| Compound | measured | Functional | Result |
|---|---|---|---|
| ThMn12-type titanium beryllide | - | LAK | magnetic moment 0.0 μB/atom |
| alpha-PbAlO(BO$_3$) | volume 11.33 Å³/atom (diffraction) | PBEsol | V/N 12 A^3/atom |